| compound | symmetry | case | method | result | experiment |
|---|---|---|---|---|---|
| Hf2Mn3Ga | R-3m, No. 166 | (0001) biaxial strain, ε∥ = +1%, ε⊥ = 0 | DFT (LDA) | DOS within ~0.2 eV of EF 1.044 states/eV per atom; E_strain 4.037 meV/atom; average in-plane stress (tensile positive) 4.921 GPa | - |
| YAgS2 | Pmm2, No. 25 | constrained to the YAgSe2 lattice | DFT-HSE06 | theoretical band-gap energy 1.0 eV | - |
| SnTe | P3m1, No. 156 | - | DFT (LDA) | V/N 31 Å³ per atom | SnTe (Fm-3m): volume 31.45 Å³/atom (diffraction) |
| Sn3GeSi6 | R3m, No. 160 | +2.25% [0001]/[11-20] shear strain | DFT-PBEsol | E_strain 1.400 meV/atom; tangential stress 0.827 GPa | - |